DFT results

When Ag1 F6 K1 Si1 [P312] is calculated with DFT (PBEsol), the computed Eg is 3.22 eV.
We ran HSE06 hybrid DFT on the copper silicide Cu7Si [Fm-3m] (+1% strain along the [110] axis, no transverse cell relaxation) (remark: without LO-TO splitting) and found that its highest Γ-point phonon frequency is 266 1/cm.
We ran HSE06 hybrid DFT on CaV2O6 [C2/m] (-4.5% biaxial strain in the (001) plane) and found that its computed Eg is 4.61 eV.
We ran N12 on germanium oxide (GeO2) [Pna2_1] and found that its cell volume per atom is 16.3 Å^3/atom. Experimentally, GeO2 (P42/mnm) has a volume of 9.26 Å³/atom (diffraction).